CaMg2AlN3 (P63/mmc): theory against experiment

Band gap. Calculations give 1.73 eV with r²SCAN and 2.34 eV with HSE. Measurements give 3.54 eV (hexagonal layered, split Al site, powder, 300 K, diffuse reflection spectroscopy).